CaGa2Al2 (space group P4/nmm), (100) facet, t_film = 4.3 Å by r²SCAN -> surface energy 0.87 J/m²
Hf4ZnGa (space group P4/mcc), (101) facet, t_film = 6.1 Å by PBEsol -> surface energy 1.96 J/m²
In4Se3S, two-dimensional (2D) nanosheet by HISS (remark: doubtful) -> electron affinity 4.16 eV
Mg2GeSnN4 (space group I-4) by N12-SX -> calculated band gap 3.25 eV
MgZrPdCu (space group F-43m), (110) facet, t_film = 11.3 Å by HSE06 (remark: doubtful) -> density of states within about 0.2 eV of the Fermi level 0.598 states/eV per atom
W2Mo5 (space group I4/mmm), neutral W monovacancy (V_W), supercell size: 35 atoms by r²SCAN -> density of states within about 0.4 eV of the Fermi level 0.548 states/eV per atom
MoIr2Co (space group I4/mmm), (100) facet, t_film = 7.6 Å by PBEsol -> work function 4.99 eV
delta-WN (space group P-6m2) by HSE06 -> density of states within about 0.4 eV of the Fermi level 0.429 states/eV per atom
In8P4As3Sb (space group Cm), neutral In monovacancy (V_In) (site 3 of 8), 32-atom supercell, elemental reference states by r2SCAN+D4 (remark: doubtful) -> formation energy 4.29 eV
CrAl12, (001) film, about 8 Å thick, with Zn for the outermost Al by PBEsol -> net magnetic moment 0.17 μB per atom
SrAgSi (space group I-4m2), neutral interstitial N atom (N_i), supercell size: 30 atoms by PBEsol -> density of states within about 0.4 eV of the Fermi level 0.505 states/eV per atom
ScZrRuIr (space group F-43m), W substituting for Sc, 1 in 8 by HSE06 -> substitution energy 3.99 eV
Rb2VF4 (space group I4/mmm), neutral F monovacancy (v_F) (next to 1 V), 28-atom supercell, elemental reference states by r²SCAN -> formation energy 6.36 eV
Fe5Al8 (space group I-43m), Ga substituting for Al (12-fold site), 1 in 16 by HSE06 -> density of states within about 0.4 eV of the Fermi level 0.294 states/eV per atom, spin polarisation near the Fermi level -9.74 %, net spin moment of the cell 23.4 μB, largest spin moment on one atom 2.866 μB
LaCrP2O8 (space group P-3), neutral Cr-on-P antisite, 36-atom cell by PBEsol -> net spin moment of the cell 10 μB, largest spin moment on one atom 2.407 μB
Cs2SrSnGeSe4 (space group Cm) by PBEsol+D3(BJ) -> mean electron effective mass 0.38 electron masses
trigonal Na3InCl6, substitutional Te impurity at the Cl site (Te_Cl), 1 of 24 replaced by HSE06 -> lattice constant a 6.999 Å, lattice constant c 12.68 Å, mean distance from the doped site to its 4 nearest neighbours 3.121 Å, change in volume per atom 2.179 %
Hf5C4N (space group C2/m), substitutional Zr impurity at the Hf site (Zr_Hf) (site 1 of 3), 1 of 15 replaced by SCAN+rVV10 (remark: doubtful: it includes the strain energy of another functional's geometry) -> substitution energy 0.13 eV
Co2Al5 (space group P63/mmc), Ti substituting for Al (next to 6 Al and 6 Co), 1 in 20 by r²SCAN -> substitution energy 0.29 eV
Sc4AuZnGa2 (space group R-3m), substitutional Li impurity at the Zn site (Li_Zn), 1 of 4 replaced by HSEsol -> density of states within about 0.4 eV of the Fermi level 0.433 states/eV per atom
W2PtPd3 (space group Pmm2), (110) surface, 4.5 Å film by r2SCAN+SOC (remark: doubtful: it includes the strain energy of another functional's geometry) -> surface energy 2.02 J/m²
γ2-Mn5Al8 (space group R3m) by PBEsol+DMFT -> largest lasting moment of a d shell in the paramagnet 2.320 μB, largest instantaneous moment of a d shell 2.855 μB
NbPt3Al2 (space group P4/mmm), (101) surface, 10.9 Å film by PBEsol -> density of states within about 0.2 eV of the Fermi level 0.524 states/eV per atom
Cu3AuLi16 (space group I4/m) by r²SCAN -> volume 16.0 Å³ per atom
Sr2Au2Bi (space group P4/mbm) by r2SCAN+SOC -> volume 28.7 Å³ per atom
SiO2 (space group P1), substitutional N impurity at the O site (N_O) (site 7 of 8), 1 of 16 replaced by r2SCANh -> calculated widest gap near the Fermi level 3.534 eV, calculated gap between filled and empty levels 2.949 eV, net spin moment of the cell 1 μB, largest spin moment on one atom 0.588 μB [experiment: undoped SiO2 (phase not stated): band gap 9.0 eV (300 K)]
YPt2Sn, thin film exposing the (10-10) face, about 12 Å thick, with gold in place of the outermost platinum by r²SCAN -> work function 3.71 eV
Ti5In, thin film exposing the (010) face, with a thickness of about 12 Å by HSE12 -> density of states within about 0.2 eV of the Fermi level 0.778 states/eV per atom
ZrWN (space group P4/nmm), neutral Zr monovacancy (V_Zr), supercell size: 24 atoms by r²SCAN -> density of states within about 0.4 eV of the Fermi level 0.743 states/eV per atom
HfNi9Si2 (space group P4/mmm), neutral Si monovacancy (V_Si), 48-atom supercell, elemental reference states by PET-OMat-S (machine-learned potential) -> formation energy 3.26 eV
YbFe2Ge2 (space group I4/mmm) by HISS -> calculated band gap 0.00 eV [experiment: band gap 0 eV (a metal, no gap)]
Ba2SbTe5 (space group I4mm) by r²SCAN -> lattice constant a 8.353 Å, lattice constant c 8.819 Å